Q: What does PBEsol give for ScZrV₂P₂ in I4mm, no. 107?
A: The formation energy is -1.2 eV/atom.

When CaZrO3 (Pnma) is measured, the formation enthalpy is -1776 kJ/mol (powder, 298.15 K, hydrofluoric acid solution calorimetry).
Q: What does r2SCAN-L give for orthorhombic calcium zirconate (remark: doubtful: it includes the strain energy of another functional's geometry)?
A: The formation energy is -3.5 eV/atom.

Q: What does PBEsol give for TiSiC2 in P63mc?
A: The formation energy is -0.1 eV/atom.

Task: estimate the LDA result for Ag₂AlBTe₃Se in P1, no. 1 (remark: doubtful: it includes the strain energy of another functional's geometry).
Answer: formation energy -0.1 eV/atom

Task: estimate the PET-OMAD-S (machine-learned potential) result for Mg₂Hg₄STe₅ in P3m1, no. 156.
Answer: formation energy -0.4 eV/atom

Q: What does PBEsol give for Fr₂Rb₂CuAg₃Te₄ in Cm, no. 8?
A: The formation energy is -0.6 eV/atom.

Task: estimate the LDA result for Ag₂SnSeTe₂ in Cmc2₁, no. 36 (remark: doubtful: it includes the strain energy of another functional's geometry).
Answer: formation energy -0.1 eV/atom

Task: estimate the r2SCAN result for YNiCu in P-6m2.
Answer: formation energy -0.3 eV/atom